r2SCAN predicts that Ca2InN in Cmcm, #63 has an In 5s PDOS per atom integrated over occupied states of 1.3, an occupied In 5s band centre relative to EF of -5.17 eV, an In 5p PDOS per atom integrated over occupied states of 2.4, an occupied In 5p band centre relative to EF of -1.77 eV, a N 2p PDOS per atom integrated over occupied states of 4.9 and an occupied N 2p band centre relative to EF of -1.30 eV.
r2SCAN gives Ca3GaN in Pm-3m a bulk elastic modulus of 55 GPa.
r2SCAN+rVV10 shifted to the HSE06 gap gives Pt2TiS6 in C2/m, #12 a refractive index along the b axis at 589 nm of 2.84, a refractive index at 589 nm for light polarized at 13° to a of 3.49 and a RI at 589 nm (39° from the c axis) of 4.63.
r2SCAN predicts that Y5S7 in C2/m, #12 (remark: metallic, and in good metals electrons carry most of the heat) has a κe (Wiedemann–Franz, 300 K) of 9.5 W m-1 K-1, a B/G of 2.00, a longitudinal acoustic velocity of 5.81 km s⁻¹, a transverse elastic wave velocity vt of 3.18 km s⁻¹, a mean sound speed of 3.55 km s⁻¹, a Debye temperature (ΘD) of 372 K and a glass limit of κ_lat of 0.84 W m-1 K-1.
r2SCAN predicts that ZnIn2GeO6 in R3 has a G-modulus of 65.1 GPa, a Young's modulus (Y) of 171 GPa, a lateral contraction ratio ν of 0.31, a crystal density of 6.88 g cm⁻³, a bulk modulus −V(∂P/∂V) of 146 GPa and an elastic anisotropy (universal index) of 0.95.
r2SCAN+rVV10 predicts that Cs2PaSI5 in I4mm, #107 has an energy above hull (E_hull) of 12 meV/atom, a cohesion energy of 3.58 eV atom⁻¹, a crystal density of 4.94 g cm⁻³ and a DFT+SOC formation energy of -1.500 eV atom⁻¹.
r2SCAN gives Ca2Ru7B8 in P42/m, #84 a Ru 4d PDOS per atom integrated over occupied states of 7.2, an occupied Ru 4d band centre relative to EF of -2.99 eV, a B 2p PDOS per atom integrated over occupied states of 2.4 and an occupied B 2p band centre relative to EF of -4.71 eV.
r2SCAN+U predicts that Lu2Fe2O7 in Fd-3m, #227 has a shortest Fe–O distance of 1.94 Å and a shortest Lu–O distance of 2.15 Å.
r2SCAN predicts that Sc4Ni2PtCu in R-3m has an interband imaginary permittivity ε″ at 3 eV of 7.6 and an interband imaginary permittivity ε″ at 5 eV of 9.5.
r2SCAN+U gives uvarovite (Ca3Cr2Si3O12) a pressure derivative of the band gap of 19.7 meV/GPa, a calculated ∂Eg/∂(ln V) of -3.17 eV, a calculated change in the smallest direct energy gap per unit volumetric strain of -3.24 eV, a volume scaling exponent of the magnetic moment of 0.11 and a bulk modulus −V(∂P/∂V) of 161 GPa. Experimentally, it has a bulk modulus of 164.2 GPa (polycrystal, 300 K, X-ray compression).
r2SCAN shifted to the HSE06 gap predicts that Mg3CrN3 in P63/mmc, #194 has a n(E ⊥ c) at 589 nm of 2.14 and a refractive index nc at 589 nm of 5.77.
r2SCAN gives V4FeRh in P4/mmm a Drude plasma energy ħΩ_p of 3.44 eV, a square root of the mean-square Fermi velocity of 2.81 ×10⁵ m/s, a ρλ of 13.6 ×10⁻¹⁶ Ω m², an ωp,min of 2.90 eV, a plasma frequency along the direction where it is highest of 3.68 eV and a resistivity–mean free path product along the best axis of 11.3 ×10⁻¹⁶ Ω m².
r2SCAN predicts that tungstia (WO3) in Pm, #6 has a crystal density of 6.09 g cm⁻³. Measurements on WO3 (P21/c) find a density of 7.16 g/cm³ (crystalline, approximate).
r2SCAN predicts that CsPt(PO4)2 in R-3, #148 has a density of states at the Fermi energy of 0.28 per eV per atom.
r2SCAN+U gives Na3NiPd3O8 in C2/m, #12 a shortest Pd–O distance of 2.02 Å, a shortest Ni–O distance of 2.05 Å and a shortest Na–O distance of 2.26 Å.
r2SCAN+rVV10 predicts that C36H42Cr in C2, #5 has a magnetic moment on the chromium atom of 1.93 Bohr magnetons.